Calculated properties

Calculations on Zr7C3N4 (C2/m) with MACE-MPA-0 (machine-learned potential) yield a G_VRH of 174.8 GPa and a polycrystalline Young's modulus (Hill) of 426.4 GPa.
Calculations on ZnGeN2 (R-3m) with DFT-PBE (remark: doubtful) yield a mean high-frequency relative permittivity of 8.984 and a long-wavelength refractive index n∞ averaged over polarisation directions of 2.997. Experiment gives ZnGeN2 (alloy, P63mc) a refractive index of 2.35 (film, at 632.8 nm, rutile prism coupling).
With PBE+D3(BJ), we obtain for AlBNP (P-6m2) (ε = +2% along [11-20], all other strain components zero) a calculated Eg^dir of 0.482 eV.
Calculations on WVS2Se2 (P3m1) with rev-vdW-DF2 yield a ΔEf of -0.8 eV atom⁻¹.
Calculations on ThGeO4 (I41/amd) (-2% uniaxial strain along [100]) with DFT-PBEsol yield an elastic strain energy of 4.635 meV/atom and a σ (uniaxial, tension positive) of -5.288 GPa.
With SevenNet-l3i5 (machine-learned potential), we obtain for ZrPd4AuZn2 (R-3m) (at a pressure of 5 GPa) a volume per atom of 16 Å³ per atom.
With DFT-PBEsol, we obtain for InGaN2 (P-4m2) a volume per atom of 14 Å³ per atom.
With PBE+D3(BJ), we obtain for AlB5P6 (P-62m) a crystal density of 2.264 g/cc, a nearest-neighbor distance averaged over all atoms of 1.895 Å, an a of 5.765 Å, a c-axis length of 6.800 Å and an average distance from the P site to its first coordination shell of 1.877 Å.
Calculations on MgPbF6 (P4/mmm) (at a pressure of 3 GPa) with MACE-MPA-0 (machine-learned potential) yield a volume per atom of 18 Å³ per atom. Experiment gives MgPbF6 (R-3) at ambient pressure a volume of 13.88 Å³/atom (diffraction).
Calculations on LiBiTi2O6 (Pmm2) (uniaxially strained by +2.4% along [100]) with HSE03 yield a calculated Eg^dir of 4.377 eV.
Calculations on SrCaHf2O6 (Cmmm) with MACE-MPA-0+D3(BJ) (machine-learned potential) yield a G_VRH of 98.82 GPa, a polycrystalline Young's modulus (Hill) of 246.9 GPa, a Poisson's ratio (Voigt–Reuss–Hill average) of 0.249, a speed of sound (longitudinal, polycrystalline) of 6.400 km/s, a polycrystalline transverse sound velocity of 3.698 km/s and an elastic-constant Debye temperature TD of 515.3 K.
With PET-MAD-S 1.6 (machine-learned potential), we obtain for KLiPbN2 (P-4m2) a G_VRH of 15.59 GPa, a polycrystalline Young's modulus (Hill) of 42.28 GPa, a C11 of 102.1 GPa, a C12 of 32.24 GPa, a C13 of 25.60 GPa and a C33 of 76.00 GPa.
With DFT-PBE, we obtain for BaSrTi2O6 (I4mm) (under +1.5% shear between [001] and [100]) (remark: doubtful: the reference from which the result counts may be unsound) an elastic strain energy of -0.141 meV/atom.
With DFT-PBEsol, we obtain for MgZnGe2O6 (R3) a calculated bandgap energy of 2.6 eV.
With r²SCAN+rVV10, we obtain for AuNi2 (Immm) a N(E) within ~0.2 eV of EF of 1.196 states/eV per atom, an average vF of 2.830 10⁵ m/s, a near-EF spin polarization of -74.15 % and a highest spin magnetic moment among all atomic sites of 0.671 μ_B.
With DFT (LDA), we obtain for Y3In3AlGaN8 (Cm) (uniaxially strained by +2.4% along [001]) a first-shell Al bond distance (max.) of 2.662 Å and an average transverse strain of -0.580 %.
Calculations on CaIn2Te4 (I-4) with WC yield a volume per atom of 35 Å³ per atom.
Calculations on YbSnWO6 (P4mm) with DFT-PBEsol yield a volume per atom of 13 Å³ per atom.
Calculations on KO4I (I41/a) with DFT-PBE (remark: without LO-TO splitting) yield a top zone-centre optical mode of 809 cm-1.
Calculations on W3HfS8 (P-6m2) with vdW-DF-cx yield a N(E) within ~0.4 eV of EF of 0.099 states/eV per atom.
With MACE-MPA-0 (machine-learned potential), we obtain for CoZnO2 (P3m1) (P3m1 order with 33% unlike pairs) a volume per atom of 12 Å³ per atom.
Calculations on Ga5AlN6 (Cm) with PET-OMat-S (machine-learned potential) yield a G_VRH of 114.8 GPa, a polycrystalline Young's modulus (Hill) of 281.6 GPa, a Poisson's ratio (Voigt–Reuss–Hill average) of 0.227, a calculated Vickers hardness (empirical relation) of 17.34 GPa, a speed of sound (longitudinal, polycrystalline) of 7.682 km/s and a polycrystalline transverse sound velocity of 4.568 km/s.
Calculations on a freestanding sheet of CoCl2 (both in-plane lattice constants changed by +2.4%) with DFT-PBE (remark: without LO-TO splitting) yield a top zone-centre optical mode of 229 cm-1.
With DFT-r2SCAN, we obtain for ZrSiTe (P4/nmm) (remark: doubtful: it relaxed to a cell whose proportions differ from the given one's by over 8%) a C33 of 27.52 GPa, a C44 of 21.04 GPa, a Poisson's ratio (Voigt–Reuss–Hill average) of 0.176, a speed of sound (longitudinal, polycrystalline) of 3.881 km/s, a polycrystalline transverse sound velocity of 2.433 km/s and an elastic-constant Debye temperature TD of 280.0 K.
With DFT-r2SCAN, we obtain for Au2CuSn3 (P63/mmc) an a of 4.290 Å, a c-axis length of 16.17 Å, a crystal density of 10.49 g/cc and a nearest-neighbor distance averaged over all atoms of 2.699 Å.
Calculations on InGaS3 (R-3) with DFT-PBE yield a ΔEf of -0.5 eV atom⁻¹.
With DFT-PBEsol, we obtain for GeMoS3 (P21/m) a volume per atom of 18 Å³ per atom.
With DFT (LDA), we obtain for In3Ag5O4 (C2/m) a N(E) within ~0.4 eV of EF of 0.296 states/eV per atom.
Calculations on Zr4S3Se5 (P3m1) with rev-vdW-DF2 yield a volume per atom of 24 Å³ per atom.
With PET-OMat-S (machine-learned potential), we obtain for CaFe2P2 (I4/mmm) a ΔEf of -0.9 eV atom⁻¹.
Calculations on zinc-blende GaP (F-43m) (+1% biaxial strain parallel to (110)) with GFN1-xTB (tight binding) yield a lowest optical phonon frequency at Γ (imaginary shown as negative) of 288.6 cm-1.
Calculations on NiSe (P4/nmm) (same cell size and shape as CuSe) with r²SCAN+rVV10 yield a N(E) within ~0.2 eV of EF of 1.274 states/eV per atom and an average vF of 3.051 10⁵ m/s.